Task: estimate the HSE06 hybrid DFT result for RbRhS2 (R3m).
Answer: theoretical band gap 2.24 eV

Q: What does ωB97X give for MgAu2SnSSe3 (Cm)?
A: The theoretical band gap is 4.91 eV.

Task: estimate the SG4 result for calcium titanate (R3c).
Answer: theoretical band gap 2.79 eV
In the lab, CaTiO3 (Pnma) shows a band gap of 3.4 eV.

Task: estimate the DFT-LDA result for YGa (Cmcm) (remark: doubtful).
Answer: mean Fermi velocity 2.603 10⁵ m/s

Q: What does r2SCAN meta-GGA give for MgZr2Ti (P4/mmm)?
A: The phonon-limited resistivity at 300 K is 47.5 μΩ cm.

Q: What does PET-OMat-S (machine-learned potential) give for MgCdSi2P4 (I-4)?
A: The elastic Debye temperature is 408.6 K.

Q: What does r2SCAN meta-GGA give for Zr2V3Ir (R-3m) (remark: without LO-TO splitting)?
A: The top optical phonon is 343 cm-1.

Task: estimate the DFT (PBEsol) result for TiVSi2 (Immm) (remark: without LO-TO splitting).
Answer: top optical phonon 402 cm-1

Task: estimate the PBEsol0 result for Sc2MgO4 (R3m).
Answer: theoretical smallest direct gap 5.728 eV

Q: What does revM06 give for Mg2Cd2S3Se (Cm)?
A: The theoretical band gap is 4.36 eV.

Task: estimate the AM05 result for CeCuGe (P6_3/mmc) (ε_biax = -1.6% in the (0001) plane).
Answer: net moment 0.32 μB/atom
In experiments on unstrained CeCuGe (P63/mmc), the saturation moment per atom is 0.4 μB (powder, 4.2 K, magnetization to 35 T extrapolated to zero field).

Q: What does r2SCAN meta-GGA give for In2O3 (C2/m)?
A: The lowest optical phonon at the zone centre (negative if imaginary) is 67.30 cm⁻¹, the mean electronic relative permittivity is 4.852 and the long-wavelength refractive index (mean over directions) is 2.203.
When In2O3 (Ia-3) is measured, the electronic permittivity is 4.08 (single crystal) and the refractive index is 2.043 (single crystal, at 800 nm).

Task: estimate the r2SCAN meta-GGA result for face-centered cubic yttrium.
Answer: density of states within about 0.4 eV of the Fermi level 1.501 states/eV per atom

Task: estimate the DFT (PBEsol) result for TiV2CN2 (P-3m1).
Answer: volume 8.8 Å³/atom

Task: estimate the HISS result for CaZr2Pd2 (I4/mmm).
Answer: density of states within about 0.2 eV of the Fermi level 0.351 states/eV per atom

Task: estimate the r2SCAN+SOC result for V2Sn (I4/mmm).
Answer: density of states within about 0.2 eV of the Fermi level 0.637 states/eV per atom and mean Fermi velocity 3.332 10⁵ m/s

Q: What does PET-OMAD-S (machine-learned potential) give for SnS (P3m1) (remark: doubtful: it includes the strain energy of another functional's geometry)?
A: The energy of formation is -0.37 eV/atom.
Experimentally, SnS (Pnma) has a formation enthalpy of -105 kJ/mol.

Task: estimate the HSE06 hybrid DFT result for YVN2 (R-3m) (lattice fixed to that of YTaN2) (remark: doubtful: the cell isn't fully relaxed).
Answer: theoretical band gap 0.26 eV

Task: estimate the PET-OMAD-S (machine-learned potential) result for LaNi2Ge2 (I4/mmm).
Answer: volume 16.9 Å³/atom

Q: What does HISS give for NbPt (P4/mmm)?
A: The lowest optical phonon at the zone centre (negative if imaginary) is 149.2 cm⁻¹.

Task: estimate the Stillinger-Weber (force field) result for Hg2SeTe (P3m1) (at 0.5 GPa).
Answer: lowest optical phonon at the zone centre (negative if imaginary) 19.64 cm⁻¹

Task: estimate the B1WC result for Ag2HgSiTe4 (I-42m).
Answer: theoretical band gap 0.64 eV

Q: What does MACE-MPA-0 (machine-learned potential) give for PdAuIn2 (P4/mmm) (under 10 GPa) (remark: without LO-TO splitting)?
A: The top optical phonon is 177 cm-1.

Task: estimate the WC result for MoB2 (P63/mmc) (remark: doubtful: it includes the strain energy of another functional's geometry).
Answer: energy of formation -0.51 eV/atom
In the lab, MoB2 (hexagonal, P6/mmm) shows a formation enthalpy of -96.3 kJ/mol, or -0.333 eV/atom (298 K).